compound & space group & case & theory & remark & result & measured \\
\hline
Sn3Si2Ge & Imm2, orthorhombic & - & LAK & - & electron effective mass 0.14 m_e & - \\
Ca-Ni-Pd compound Ca2NiPd & Fm-3m, cubic & - & PET-OMat-S (machine-learned potential) & - & formation energy -0.31 eV/atom & - \\
ordered Mg0.75Zn0.25O & P3m1, trigonal & +2% [0001] uniaxial strain & BLYP & - & volume 12.8 Å³/atom & - \\
TiRhNiCu & Pmmm & - & HSEsol & - & lowest optical phonon at the zone centre (negative if imaginary) 167.9 cm⁻¹ & - \\
lead mercury selenide Pb3HgSe4 & P4/mmm, tetragonal & - & r2SCAN & - & lowest optical phonon at the zone centre (negative if imaginary) -37.76 cm⁻¹ & - \\
B1 calcium oxide & - & +1.6% [110] uniaxial strain & r2SCAN+D3(BJ) & - & calculated band gap 4.15 eV & unstrained CaO (Fm-3m): band gap 7.0 eV \\
hafnium zirconium titanium oxide HfZr2TiO8 & Cmmm, orthorhombic & - & PET-OMAD-S (machine-learned potential) & - & volume 12.0 Å³/atom & - \\
InB3AsBi3 & Amm2, orthorhombic & - & HSE06 & - & calculated smallest direct gap 0.327 eV & - \\
CsKScBiTe4 & P2/m & - & PBEsol & - & longitudinal speed of sound in a polycrystal 3.096 km/s; transverse speed of sound in a polycrystal 1.751 km/s; elastic Debye temperature 176.3 K & - \\
scandium bismuth oxide ScBiO3 & R-3, rhombohedral & under 2 GPa & r2SCAN & - & volume 13.5 Å³/atom & ScBiO3 (C2) at ambient pressure: volume 13.73 Å³/atom (diffraction) \\
Al4InP4Sb & R3m, rhombohedral & - & PBEsol & - & elastic constant C33 144.2 GPa; elastic constant C44 31.83 GPa; Poisson's ratio (Hill average) 0.281; Vickers hardness (empirical estimate) 5.687 GPa; longitudinal speed of sound in a polycrystal 6.047 km/s; transverse speed of sound in a polycrystal 3.335 km/s & - \\
strontium lanthanum ruthenium germanide SrLaRu2Ge2 & P4mm, tetragonal & - & LAK & - & calculated band gap 0.00 eV & - \\
sodium barium phosphide Na4BaP2 & R-3m, rhombohedral & - & PBEsol+D3(BJ) & - & volume 23.5 Å³/atom & - \\
lithium niobate-type zinc metagermanate & - & +3.6% shear deformation between [1-100] and [11-20] & r2SCAN & - & lowest optical phonon at the zone centre (negative if imaginary) 125.7 cm⁻¹; mean electronic relative permittivity 4.297; long-wavelength refractive index (mean over directions) 2.073 & - \\
Ta-Au compound TaAu3 & P-6m2, hexagonal & - & rMS-RPBEl & - & density of states within about 0.2 eV of the Fermi level 0.441 states/eV per atom; mean Fermi velocity 6.261 10⁵ m/s & - \\
barium thallium tantalum oxide Ba2TlTaO6 & Fm-3m, cubic & - & PBEsol & - & formation energy -2.50 eV/atom & - \\
yttrium scandium gallium nitride YSc2Ga2N5 & I4/mmm, tetragonal & - & r2SCAN & - & hole mass (harmonic mean over directions) 0.332 m_e & - \\
Ac4N2O2BrCl & Cm, monoclinic & - & r2SCAN & - & static dielectric constant 12.0 & - \\
Zr-Rh-Ni-Zn compound ZrRhNiZn & F-43m, cubic & - & r2SCAN & - & density of states within about 0.2 eV of the Fermi level 0.705 states/eV per atom; mean Fermi velocity 3.983 10⁵ m/s & - \\
L11 AgPd & - & - & BLYP & - & calculated band gap 0.00 eV & - \\
Hg-Ga compound HgGa7 & Fm-3m, cubic & - & PET-OMat-S (machine-learned potential) & - & elastic constant C11 42.20 GPa; elastic constant C12 33.56 GPa; elastic constant C44 -3.92 GPa & - \\
Ti-Mg compound Ti3Mg2 & R-3m, rhombohedral & - & r2SCAN-L & - & calculated band gap 0.00 eV & - \\
NbTi4Mo & P3m1 & - & PET-OMat-S (machine-learned potential) & without LO-TO splitting & highest zone-center phonon 238 cm-1 & - \\
Sr-Mg-Al compound SrMgAl3 & I-4m2, tetragonal & - & HSE06 & doubtful: it includes the strain energy of another functional's geometry & formation energy -0.22 eV/atom & - \\